At the GGA-PBEsol level, manganese phosphide (Cmcm) shows an average volume per atom of 11 Å3/atom. As measured, MnP (Pnma) has a volume of 12.34 Å³/atom (diffraction). At the PET-MAD-S 1.6 (machine-learned potential) level, Ge2Si (I41/amd) shows an average volume per atom of 22 Å3/atom. At the r²SCAN+SOC level, BiO6SbSr2 (R-3) (under 8 GPa pressure) shows an average volume per atom of 14 Å3/atom. According to WC, Hg4SSeTe3Zn (Cm) has an average volume per atom of 30 Å3/atom.